With DFT-LDA, we obtain for rhombohedral MoSTe in R3m (at 4 GPa) a softest optical mode frequency at q = 0 (negative if unstable) of 168.4 cm^-1.
With GW (G0W0@PBE), we obtain for monoclinic SnGe3S4 in Pm a calculated direct gap Eg,dir of 1.562 eV. Experiment gives Ge0.75Sn0.25S (Pnma) a smallest direct gap of 1.43 eV (nanostructure, diffuse reflectance).
With r2SCAN meta-GGA, we obtain for TaNbN2 in C2/m (-2.4% uniaxial strain along [100]) (remark: doubtful) a strain energy of 6.074 meV per atom.
Calculations on orthorhombic TiNbSiGe in Pmmm with GGA-PBE yield an atomic volume of 16.0 Å³/atom.
With GGA-PBEsol, we obtain for trigonal Zn3Cd3SSe5 in P3m1 (remark: doubtful: it includes the strain energy of another functional's geometry) a formation energy per atom of -0.59 eV/atom.
Calculations on BaHgFeAs2 in F222 with GGA-PBE yield a largest atomic spin magnetic moment of 2.897 Bohr magnetons.
Calculations on tetragonal Nb2TaTiN4 in P4/mmm with GGA-PBE yield a formation energy per atom of -1.17 eV/atom.
With GFN1-xTB (tight binding), we obtain for alpha-Ga2O3 (+3% biaxial strain in the (0001) plane, other dimensions held) a strain energy of 19.50 meV per atom and an average in-plane stress (σxx + σyy)/2 (tensile > 0) of 9.323 GPa.